Calculated properties

- (110)-oriented L10 AuAg surface [P4/mmm, tetragonal], slab thickness = 12.3 Å: PW91 near-Fermi-level density of states (DOS, window half-width ≈ 0.2 eV) 0.297 states/eV per atom
- ordered MoS1.5Se0.5, freestanding sheet: GGA-PBEsol directional harmonic mean hole mass ⟨1/mh*⟩⁻¹ 0.590 m_0
- (11-20)-oriented ordered Ga0.5Al0.5N surface [P3m1, trigonal], slab thickness = 7.8 Å: DFT-LDA E_surf 2.34 J m-2
- (001)-oriented CsGaS2-mC16 surface [C2/c, monoclinic], slab thickness = 11.1 Å: GGA-PBE E_surf 0.36 J m-2
- Mg2LaNi [Cmcm, orthorhombic]: GGA-PBEsol near-Fermi-level density of states (DOS, window half-width ≈ 0.4 eV) 0.616 states/eV per atom
- ordered BeCd2Zn0.5Hg0.5Se4 [Cm, monoclinic]: PET-OMAD-S (machine-learned potential) average volume per atom 24.3 A^3/atom
- C54 TiGe2: GGA-PBEsol formation enthalpy -0.53 eV atom⁻¹
- (001)-oriented theta-Al2O3 surface [C2/m, monoclinic], slab thickness = 22.0 Å: GGA-PBE ionization energy 6.55 eV
- 4H-SiC [P63mc], (10-10) surface, 5.3 Å film, hydrogen-capped: DFT-LDA (remark: doubtful: it includes the strain energy of another functional's geometry) surface formation energy with respect to the bulk and H2 molecules -0.297 J m-2
- (010)-oriented Sn2PbSi surface [P2_1/m, monoclinic], slab thickness = 6.7 Å: DFT-LDA near-Fermi-level density of states (DOS, window half-width ≈ 0.2 eV) 0.393 states/eV per atom
- ordered Mo0.5W0.5O3 [P4mm, tetragonal], phosphorus substituting for oxygen (P_O) (next to 1 W), 16.7% P doping, +1.5% biaxial strain in the (001) plane: GGA-PBEsol a-axis length 5.384 Å, c 4.938 Å, mean dopant–nearest-neighbour distance 2.266 Å, relative variation of the volume per atom 26.02 %
- WS2 [P6_3/mmc, hexagonal]: PBE+D3(BJ) a-axis length 3.154 Å, c 12.14 Å, density 7.873 g cm⁻³, mean NN distance 2.407 Å, mean layer spacing 6.071 Å [measured: a = 3.15, c = 12.3 Å (C7), density 7.732 g/cm³ (2H, calculated from X-ray cell)]
- (100)-oriented ordered Si0.5Sn0.5 surface [Imm2, orthorhombic], H-terminated 4.2 Å slab: GGA-PBEsol surface formation energy with respect to the bulk and H2 molecules 0.260 J m-2
- epsilon-InSe: r²SCAN computed largest energy gap near the Fermi level 0.735 eV, computed HOMO-LUMO energy gap ΔEHL 0.735 eV [measured: band gap 1.31 eV (4 K, near-band-edge photoluminescence peak)]
- Sb2OTe2 [C2/m, monoclinic], freestanding sheet, 1 ML: SevenNet-0+D3(BJ) (machine-learned potential) cleaving energy 0.43 J m-2
- AlBN2 [Pmn21]: DFT-LDA average volume per atom 7.8 A^3/atom
- Ni3Au2 [R-3m, rhombohedral]: EAM (force field) (remark: without LO-TO splitting) maximum zone-center phonon frequency (no LO-TO splitting) 246 cm^-1
- (100)-oriented Si3Ge2Sn surface [Imm2, orthorhombic], H-terminated 8.1 Å slab: GGA-PBEsol ionization energy 4.47 eV
- (001)-oriented Sc2Pt surface [Pnma, orthorhombic], slab thickness = 16.5 Å: PET-MAD-S 1.6 (machine-learned potential) E_surf 1.41 J m-2
- (11-20)-oriented KTiPBr surface [R3m, rhombohedral], slab thickness = 7.5 Å: GGA-PBEsol (remark: doubtful: the cells may differ in a second way, such as a distortion that only some of them made, so their differences needn't come from the stated change) largest local magnetic moment (spin contribution) 0.000 μB
- KLaTi2O6 [I-42m], (100) surface, 5.5 Å film: GGA-PBEsol electron affinity (EA) 2.03 eV
- β-Y2Si2O7 [C2/m, monoclinic]: GGA-PBE formation enthalpy -3.21 eV atom⁻¹
- (10-10)-oriented AgAl surface [P-3m1, trigonal], slab thickness = 5.1 Å: EAM (force field) E_surf 0.98 J m-2
- ZrSnS2Se2 [Pm, monoclinic]: PBE+D3(BJ) mean layer spacing 5.884 Å
- sphalerite-type CdSe, arsenic substituting for selenium (As_Se), 1 in every 16 substituted: r²SCAN substitution energy E_sub 2.24 eV
- BiSbSe3, freestanding sheet: WC electron affinity (EA) 5.12 eV
- YSc4Al2N7 [Cm, monoclinic]: SevenNet-0 (machine-learned potential) Voigt–Reuss–Hill shear modulus 106.5 GPa, Hill-averaged Young's modulus 269.8 GPa, maximum phonon frequency at Γ (simulation cell) 708.6 cm^-1, Poisson's ratio (Voigt–Reuss–Hill average) 0.267, polycrystalline longitudinal sound velocity 8.685 km/s, polycrystalline shear wave velocity 4.901 km/s
- Li2MgAg3 [P-3m1, trigonal]: GGA-PBEsol (remark: doubtful: it includes the strain energy of another functional's geometry) formation enthalpy -0.20 eV atom⁻¹
- ordered Hf0.5Ti0.5Si2 [F222, orthorhombic], tantalum substituting for hafnium (Ta_Hf), 1 in every 6 substituted: GGA-PBE near-Fermi-level density of states (DOS, window half-width ≈ 0.4 eV) 0.329 states/eV per atom
- FeCoB2 [Amm2]: GGA-PBE near-Fermi-level density of states (DOS, window half-width ≈ 0.2 eV) 0.630 states/eV per atom, mean Fermi velocity ⟨vF⟩ 2.048 10⁵ m/s, electron spin polarization in an energy window around EF -31.04 %, largest local magnetic moment (spin contribution) 0.989 μB, Voigt–Reuss–Hill shear modulus 145.9 GPa, Hill-averaged Young's modulus 376.8 GPa
- (10-10)-oriented GaN surface, slab thickness = 5.5 Å: r²SCAN ionization energy 5.96 eV [measured: GaN (P63mc): ionisation energy 7.5 eV (p-type; sum of electron affinity and band gap)]
- Ti4C3 [C2/m, monoclinic], ε_biaxial = +3%, strain plane (10-10): GGA-PBEsol near-Fermi-level density of states (DOS, window half-width ≈ 0.4 eV) 0.622 states/eV per atom